Computed values

| Crystal | Space group | System | Method | Remark | Result | observed |
|---|---|---|---|---|---|---|
| CNTa2 | No. 156 | - | HSE06 | - | density of states within about 0.2 eV of the Fermi energy 0.436 states/eV per atom; average vF 4.484 10⁵ m/s | - |
| HI2K | No. 15 | - | r²SCAN+rVV10 | without LO-TO splitting | highest optical phonon frequency at Γ 886 cm^-1 | - |
| PbTi3 | No. 194 | - | r²SCAN | - | calculated electronic band gap 0.00 eV | - |
| Ag4LaZn2 | No. 139 | - | HSE06 | - | calculated electronic band gap 0.00 eV | - |
| Zn2Ga3AlO8 | R-3m | +3% biaxial strain in the (0001) plane, other dimensions held | PBEsol | doubtful: two programs disagree under PBEsol | E(ε) − E(0) 24.56 meV/atom | - |
| wulfenite (PbMoO4) | I41/a | at 9 GPa | B3LYP | - | average volume per atom 14.1 Å^3/atom | PbMoO4 (I41/a) at ambient pressure: volume 14.88 Å³/atom (diffraction) |
| S2SnTe2W | No. 156 | - | HSE06 | doubtful | density of states within about 0.2 eV of the Fermi energy 0.200 states/eV per atom | - |
| BInSb2 | No. 160 | - | SevenNet-l3i5 (machine-learned potential) | - | C44 1.14 GPa; Poisson's ratio (Voigt–Reuss–Hill average) 0.419 | - |